Calculated properties

BKS (force field) run on stishovite (silica), -1.2% uniaxial deformation along [110] finished: cell volume per atom = 7.6 Å³/atom; vs experimental value: unstrained SiO2 (P42/mnm): volume 7.77 Å³/atom (diffraction)
PBE run on Mn₃CoSi₄ (R3), -2% uniaxial deformation along [0001] finished: cell volume per atom = 11.2 Å³/atom
PET-OMat-S (machine-learned potential) run on ordered Cd₀.₅Zn₀.₅S (P3m1) finished: cell volume per atom = 23.1 Å³/atom
PBEsol run on Ti2SiGe (P2/m) finished: cell volume per atom = 14.8 Å³/atom
PBE run on CaMgOS (R3m), at 7.5 GPa finished: cell volume per atom = 15.0 Å³/atom
PBE run on ordered Hf₀.₅Zr₀.₅N (P4/mmm) finished: cell volume per atom = 11.9 Å³/atom
PBEsol run on HfTaNb₅N₇ (Cm) finished: cell volume per atom = 10.7 Å³/atom
AM05 run on TiTaRu₂ (P4/mmm) finished: cell volume per atom = 14.7 Å³/atom
PBE run on Pb₆S₃SeTe₂ (C2/m), -0.8% uniaxial deformation along [100] finished: cell volume per atom = 30.1 Å³/atom
BLYP run on Ba₂LaNbO₆ (Fm3̄m) finished: cell volume per atom = 17.3 Å³/atom; vs experimental value: Ba2LaNbO6 (C2/m): volume 15.61 Å³/atom (300 K, diffraction)
r2SCAN run on ordered YSc₀.₅Al₀.₅N₂ (P2/m) finished: cell volume per atom = 12.3 Å³/atom
PET-OMAD-S+D3(BJ) (machine-learned potential) run on ordered Mg₀.₂Cd₀.₈O (Cm), -1% uniaxial deformation along [010] finished: cell volume per atom = 14.9 Å³/atom
PBE run on ordered AlP₀.₅As₀.₅ (P3m1), at 1.5 GPa finished: cell volume per atom = 21.7 Å³/atom
PBE run on Sm₂Mn₁₇C₃ (R3̄m) finished: cell volume per atom = 12.2 Å³/atom
rev-vdW-DF2 run on ordered PbSe₀.₂₅Te₀.₇₅ (R3̄m), -1.5% uniaxial deformation along [112̄0] finished: cell volume per atom = 34.1 Å³/atom
PBEsol run on Nb₄VC₅ (R3̄m) finished: cell volume per atom = 10.6 Å³/atom